Calculated properties

According to N12, NbAs (I4$_1$md) (+5.4% shear, axes [100] and [001]) (remark: without LO-TO splitting) has a maximum zone-center phonon frequency (no LO-TO splitting) of 296 cm⁻¹. In the lab, unstrained NbAs (body-centred tetragonal, non-centrosymmetric (C4v), I41md) shows a highest zone-centre phonon of 275 cm⁻¹ (single crystal, 300 K, Raman spectroscopy).

According to DFT (r2SCAN), TaZr$_3$ (Pmm2) has a ΔE$_f$ of 0.1 eV atom⁻¹.

According to DFT-PBEsol, ordered AlAs$_{0.75}$Sb$_{0.25}$ (Pmm2) ((001)-plane biaxial strain: +1%) has an energy difference ΔE with respect to the unstrained lattice of 1.433 meV/atom and an avg. in-plane stress (+ = tension) of 0.956 GPa.

According to hybrid DFT (HSE06), BaMnWO$_6$ (P312) (+2% strain applied along the [11$\bar{2}$0] axis) (remark: without LO-TO splitting) has a maximum zone-center phonon frequency (no LO-TO splitting) of 816 cm⁻¹.

At the r²SCAN+SOC level, Ti4AsSiN2 (P-6m2) shows a V/N of 13 Å³/atom.

According to DFT (r2SCAN), AlKS₄Zn₂ (I4̄2m) has a ΔE$_f$ of -1.1 eV atom⁻¹.

According to DFT-PBEsol, Sr$_2$As$_2$O$_2$Te$_3$ (C2/m) has a bulk modulus of 36 GPa.

At the DFT-PBEsol level, Nb$_2$TaMo$_3$ (P4mm) shows a volumetric mass density of 11.10 g/cc, a nearest-neighbor distance averaged over all atoms of 2.744 Å, a lattice parameter along the a axis of 3.187 Å, a c of 9.639 Å and an average nearest-neighbor distance at the 14-coordinate Nb site of 2.957 Å.

At the LDA+SOC level, CuIr3 (Cmmm) (-1.2% uniaxial strain along [100]) shows a N(E) within ~0.2 eV of E$_F$ of 1.362 states/eV per atom and a ⟨v$_F$⟩ of 3.023 10⁵ m/s.

According to optPBE-vdW, H$_2$AlCoO$_4$ (Cm) (remark: doubtful) has a CBM effective mass of 0.74 mₑ.

At the DFT-PBEsol level, ordered Mg$_{0.25}$Zn$_{0.25}$Cd$_{0.5}$Te (Amm2) (remark: doubtful) shows a direction-averaged optical dielectric constant of 8.062 and a long-wavelength refractive index n$_∞$ averaged over polarisation directions of 2.839.

According to DFT-PBEsol, Ru$_7$Pt (P$\bar{6}$m2) has a C$_{33}$ of 642.9 GPa, a C$_{44}$ of 156.2 GPa, a Poisson's ratio from the Hill-averaged bulk and shear moduli of 0.272, a polycrystalline longitudinal elastic wave velocity v$_l$ of 6.471 km s⁻¹, a speed of sound (shear waves, polycrystal) of 3.621 km s⁻¹ and a Debye temperature from elastic constants of 503.5 K.

At the DFT (r2SCAN) level, Cd$_2$Zn$_5$O$_7$ (R3m) shows a V/N of 13 Å³/atom.

At the vdW-DF-cx level, Ca2In2I5Cl (Amm2) shows a CBM effective mass of 0.52 mₑ.

At the HSE06+D3(BJ) level, Sc$_3$AsS$_2$Se$_4$ (Cm) shows a theoretical band-gap energy of 1.3 eV.

At the hybrid DFT (HSE06) level, ordered Ba$_{0.5}$Ca$_{0.5}$AuAg (P$\bar{3}$m1) (under an applied pressure of 4 GPa) shows a lowest q = 0 optical phonon frequency ν$_{opt}$ (minus sign if imaginary) of 53.16 cm⁻¹.

According to rMS-RPBEl, Mg$_4$TeO$_7$ (R3) (remark: doubtful: the cell and its end members may not have kept one structure) has an E$_{mix}$ (ref. MgO$_2$ and MgTe$_2$, both Pa$\bar{3}$) of 233.9 meV/atom.

According to r²SCAN+D3(BJ)-ATM, ordered In$_{0.75}$Al$_{0.25}$As (P3m1) has a V/N of 27 Å³/atom.

According to DFT (LDA), zincblende BeSe (F$\bar{4}$3m) has a theoretical band-gap energy of 2.4 eV. In experiments on it, the band gap is 4.0 eV.

At the DFT (LDA) level, TiAuB (Cmcm) shows a ΔE$_f$ of -0.8 eV atom⁻¹.

According to PBEsol+DMFT, Ta$_4$V$_3$ (P6/mmm) has a largest long-lived d-shell local moment in the paramagnetic state of 0.189 Bohr magnetons, a maximum instantaneous local moment of a d shell of 1.861 Bohr magnetons and a quasi-particle mass in units of the bare band mass of 1.131.

At the SevenNet-l3i5 (machine-learned potential) level, MoPt$_2$Ag (P4/mmm) shows a ΔE$_f$ of -0.2 eV atom⁻¹.

At the hybrid DFT (HSE06) level, In$_2$Al$_2$NAs$_3$ (Amm2) shows a V/N of 22 Å³/atom.

According to DFT (r2SCAN), ordered Na$_{0.5}$Rb$_{0.5}$BiO$_2$ (C2) has a V/N of 20 Å³/atom.

At the DFT (r2SCAN) level, K$_2$PI$_5$ (I4mm) shows a reciprocal of the direction-averaged inverse hole effective mass of 1.370 mₑ.

According to DFT (LDA), In$_3$Ga$_3$NPSb$_4$ (Pmm2) has a theoretical band-gap energy of 0.0 eV.

According to DFT-PBEsol, Ba$_2$ZrTaO$_6$ (Fm$\bar{3}$m) has a ΔE$_f$ of -3.2 eV atom⁻¹.

According to AM05, CaRuNiGa$_2$ (I$\bar{4}$m2) has a ΔE$_f$ of -0.4 eV atom⁻¹.

According to hybrid DFT (HSE06), BaMoBiO$_6$ (P312) (in the unit cell of BaMoSbO$_6$) has a N(E) within ~0.2 eV of E$_F$ of 0.226 states/eV per atom.

According to DFT (r2SCAN), AgAlSiSe$_4$ (I$\bar{4}$) has a V/N of 25 Å³/atom.

At the DFT (LDA) level, NaAgAlF6 (C2) shows a N(E) within ~0.2 eV of E$_F$ of 1.021 states/eV per atom.

At the TM level, ordered In$_{0.2}$Al$_{0.8}$Sb$_{0.2}$As$_{0.8}$ (Imm2) ((001)-plane biaxial strain: +1%) shows an energy difference ΔE with respect to the unstrained lattice of 1.400 meV/atom and an avg. in-plane stress (+ = tension) of 0.909 GPa.